According to r2SCAN, PtPd$_{4}$W [P2/m] has a volume per atom of 15.0 Å3/atom.
At the r2SCAN level, CuPt$_{2}$Ca$_{2}$ [Immm] shows a volume per atom of 20.3 Å3/atom.
According to r2SCAN, Sc$_{2}$Se [Pnma] has a volume per atom of 20.6 Å3/atom.
At the r²SCAN+rVV10 level, BiK$_{5}$Cl$_{8}$ [I-4] shows a volume per atom of 26.7 Å3/atom.
At the r²SCAN+U level, Na3Y2MoO6 [C2/m] shows a volume per atom of 13.1 Å3/atom.
According to r2SCAN, Ir$_{2}$Mg$_{2}$Ba [I4/mmm] has a volume per atom of 22.1 Å3/atom.
At the r²SCAN+rVV10 level, Bi$_{2}$AuRb [P2/m] shows a volume per atom of 34.6 Å3/atom.
When Eu5Si3O12F (P63/m) is measured, the volume is 13.24 Å³/atom (diffraction). At the r2SCAN level, Eu$_{5}$Si$_{3}$O$_{12}$F [P-1] shows a volume per atom of 13.4 Å3/atom.